First-principles data

- TeS2 (C2), Se_S center, substitution level 1/16: HSE06+D3(BJ) calculated maximum bandgap in the neighbourhood of the Fermi energy 1.877 eV, calculated energy separation between the highest filled and lowest empty states 1.877 eV
- GaAlSb2 (I-42d): evGW@r2SCAN calculated maximum bandgap in the neighbourhood of the Fermi energy 1.234 eV, calculated energy separation between the highest filled and lowest empty states 1.234 eV
- CuTaO3 (copper tantalum oxide) (C2/m), vanadium incorporated on the tantalum sublattice (site 1 of 2), 12.5% V doping: M08-HX calculated maximum bandgap in the neighbourhood of the Fermi energy 5.040 eV, calculated energy separation between the highest filled and lowest empty states 5.040 eV; vs lab value: undoped CuTaO3 (R-3c): band gap 2.23 eV (powder, diffuse reflectance)
- KIrS2 (R-3m), neutral S interstitial, 28-atom cell: DFT-HSE06 calculated maximum bandgap in the neighbourhood of the Fermi energy 2.424 eV, calculated energy separation between the highest filled and lowest empty states 2.424 eV
- TiPt2S5Se (P3m1): HSE06+D3(BJ) calculated maximum bandgap in the neighbourhood of the Fermi energy 0.599 eV, calculated energy separation between the highest filled and lowest empty states 0.599 eV
- KLiRhF6 (potassium lithium rhodium fluoride) (P312): B1WC calculated maximum bandgap in the neighbourhood of the Fermi energy 2.238 eV, calculated energy separation between the highest filled and lowest empty states 1.808 eV, largest atomic spin magnetic moment 0.762 Bohr magnetons
- Ga4As3Sb (P1): r2SCAN50 calculated maximum bandgap in the neighbourhood of the Fermi energy 2.883 eV, calculated energy separation between the highest filled and lowest empty states 2.883 eV; vs lab value: GaAs0.75Sb0.25 (alloy, F-43m): band gap 1.08 eV (film, 300 K, photoemission)
- Sn2TiO4 (tin titanium oxide) (P42/mbc): r2SCAN+rVV10 calculated maximum bandgap in the neighbourhood of the Fermi energy 1.219 eV, calculated energy separation between the highest filled and lowest empty states 1.219 eV; vs lab value: optical gap 1.5 eV (roughly, the onset of the photovoltage, at an unstated temperature, by surface photovoltage spectroscopy, on a powder)
- In2AlBAs4 (Amm2), Ga_B center, substitution level 1/4: HSEsol calculated maximum bandgap in the neighbourhood of the Fermi energy 0.387 eV, calculated energy separation between the highest filled and lowest empty states 0.387 eV
- SrBeSbH (P3m1): HSEsol calculated maximum bandgap in the neighbourhood of the Fermi energy 1.963 eV, calculated energy separation between the highest filled and lowest empty states 1.963 eV
- In4AlN5 (I-4m2), C substituting for N (site 3 of 3), 1 in 25: DFT-HSE06 calculated maximum bandgap in the neighbourhood of the Fermi energy 0.960 eV, calculated energy separation between the highest filled and lowest empty states 0.960 eV, net magnetic moment of the simulation cell (spin only) 1 Bohr magnetons, largest atomic spin magnetic moment 0.408 Bohr magnetons
- Sr7H12Br2 (P-6), neutral V_H center (14-fold site), calculated in a cell of 63 atoms: DD-r2SCANH calculated maximum bandgap in the neighbourhood of the Fermi energy 2.695 eV, calculated energy separation between the highest filled and lowest empty states 2.468 eV, net magnetic moment of the simulation cell (spin only) 1 Bohr magnetons, largest atomic spin magnetic moment 0.026 Bohr magnetons